First-principles data

LDA gives Li2HfO3 in C2/m (+1% biaxial strain in the (001) plane) a distance from oxygen to the furthest atom in its first coordination sphere of 2.153 angstrom and an out-of-plane strain ε_⊥ for the (001) orientation of -0.352 %.
PBE predicts that rhombohedral BiAu2InSb2 in R3m, No. 160 has a volume of 27 Å³/atom.
PET-OMAD-S (machine-learned potential) predicts that MgCdSSe in R3m has an incompressibility of 71 GPa.
HSE06@PBE gives orthorhombic Ge2SSe in Pmn2_1, No. 31 ([100], [001] shear strain component = +1.2%) a theoretical E_g^dir of 1.722 eV. In the lab, unstrained Ge2SSe (alloy, Pnma) shows a smallest direct gap of 1.38 eV (polarised absorption and photoreflectance).